Calculated properties

We ran hybrid DFT (HSE06) on MnRh5Cu2 (I4/mmm) (+0.8% biaxial strain in the (100) plane) and found that its magnetic moment is 0.40 μB/atom.
We ran RPA@r2SCAN on Al₂CaP₂ (R-3m) and found that its E_f is -0.91 eV/atom.
We ran r2SCAN+D3(BJ) on CH₂ClI (Pna2₁) (under 4 GPa pressure) (remark: doubtful: two programs disagree under rVV10) and found that its harmonic mean of the directional hole effective masses is 1.294 mₑ.
When Al₃InAs₂P₂ (P3m1) is calculated with revTPSS (remark: doubtful: it includes the strain energy of another functional's geometry), the E_f is -0.40 eV/atom.
When C₄H₃FeO₄P (Cc) is calculated with rev-vdW-DF2 (remark: doubtful: it includes the strain energy of another functional's geometry), the E_f is -0.55 eV/atom.
When PbTe (lead telluride) (P6₃/mmc) (uniaxial strain ε = -1% along [0001]) is calculated with DFT (r2SCAN), the mean atomic volume is 35.4 Å^3/atom. In experiments on unstrained PbTe (Fm-3m), the volume is 33.60 Å³/atom (diffraction).
When CdAl₂Co₄Mn (Pmmm) is calculated with r2SCAN+rVV10 (remark: doubtful: it includes the strain energy of another functional's geometry), the E_f is -0.14 eV/atom.
We ran DFT (PBEsol) on WO3 (P4/nmm) (+4.5% shear strain between [100] and [001]) and found that its theoretical electronic band gap is 0.53 eV. Measurements on unstrained WO3 (P21/c) find a band gap of 2.75 eV.